Calculations on Cd1 Mg2 Se5 Zn2 (100) (space group Imm2) (film thickness 6.2 Å) with HISS yield a calculated smallest direct gap of 3.418 eV.
Calculations on Br4 Cu2 K1 Li1 (001) (space group I222) (film thickness 12.5 Å) with HSE12s yield a calculated smallest direct gap of 3.909 eV.
Calculations on Pb3 S2 Se1 (001) (space group Immm) (film thickness 12.7 Å) with PBEsol yield a calculated smallest direct gap of 0.885 eV.
Calculations on a sheet of Hf4ZrSe10 (space group C2/m) (2 layers) with vdW-DF3-opt1 yield a calculated smallest direct gap of 0.980 eV.
Calculations on F5 K1 Zr1 (001) (space group Immm) (film thickness 9.1 Å) with PBEsol yield a calculated smallest direct gap of 6.064 eV.
With HISS, we obtain for Au1 Ga1 S2 (010) (space group Cc) (film thickness 4.2 Å) a calculated smallest direct gap of 3.020 eV.
Calculations on K2SrCd2O4 (space group C2/m) with HSE06 yield a calculated smallest direct gap of 2.738 eV.
Calculations on Ag2 Ge1 Mg1 S4 (100) (space group I-4) (film thickness 11.3 Å) with HISS yield a calculated smallest direct gap of 3.015 eV.
Calculations on Pb5 Se3 Te2 (010) (space group Immm) (film thickness 12.5 Å) with HSE06 yield a calculated smallest direct gap of 1.333 eV.
With HSE06, we obtain for the (110) surface of TaOsSb (space group F-43m) (13.1 Å film) a calculated smallest direct gap of 0.592 eV.
Calculations on Ba1 Bi1 Sb1 Zn1 (100) (space group I4/mmm) (film thickness 4.5 Å) with HSE06 yield a calculated smallest direct gap of 0.773 eV.
As measured, Cu2ZnI4 (I-42m) has a band gap of 3.1 eV (film, optical absorption). With HSE06, we obtain for the (101) surface of Cu2ZnI4 (space group I-42m) (15.9 Å film) a calculated smallest direct gap of 3.292 eV.